Computed values

Within hybrid DFT (HSE06), quartz-type GeO2 is found to have a calculated energy band gap of 5.50 eV. In the lab, it shows a band gap of 6.6 eV (hexagonal, quartz type). Within r2SCAN+rVV10, KCu4AsS4 in P2_1 is found to have a formation energy of -0.47 eV per atom. B2 CsAu was studied in HSE06, corrected for spin-orbit coupling, where its calculated minimum direct band gap equals 1.69 eV. CoPS3 in C2/m was studied in rev-vdW-DF2, where its unit-cell edge length a equals 5.806 angstrom, its b-axis lattice constant equals 10.034 angstrom, its unit cell dimension c equals 6.284 angstrom and its β equals 107.62 deg. In the lab, it shows a = 5.897, b = 10.216, c = 6.664 Å (monoclinic layered, single crystal, 250 K, single-crystal neutron diffraction, on the paper's own axes). Within BLYP, kotoite-type Mg3(BO3)2 (remark: of the electrons alone, at long wavelengths) is found to have an index of refraction of 1.68 and an optical birefringence of 0.0289. In experiments on it, the refractive index is 1.653 (kotoite, at 589 nm, middle principal value). Within BLYP, rock-salt EuTe is found to have a unit-cell edge length a of 6.709 angstrom. Experiment gives it a = 6.598 Å. Within BEEF-vdW, CdSb in Pbca is found to have a cell volume per atom of 31.4 Å³/atom. As measured, CdSb (Pbca) has a volume of 28.46 Å³/atom (diffraction). Within DFT-LDA, GdB6 in Pm-3m is found to have a unit-cell edge length a of 4.052 angstrom. In the lab, GdB6 (Pm-3m) shows a = 4.111 Å (CaB6 type). 1T-CrTe2 in P-3m1 was studied in DFT (PBEsol), where its net spin moment equals 0.80 Bohr magnetons per atom. Experimentally, it has a saturation moment per atom of 0.5667 μB. Within BLYP, HgTe in F-43m is found to have a TO phonon frequency at Γ of 81.8 cm-1. Measurements on it find a zone-centre TO phonon of 3.5 THz. Within r2SCAN+rVV10, rock-salt HfC is found to have a bulk modulus B of 250 GPa. As measured, it has a bulk modulus of 241 GPa (298 K). Within r2SCAN+D4, high-temperature Ru2Ge3 is found to have a unit-cell edge length a of 5.722 angstrom and a unit cell dimension c of 9.247 angstrom. As measured, it has a = 5.67, c = 9.184 Å (diffraction).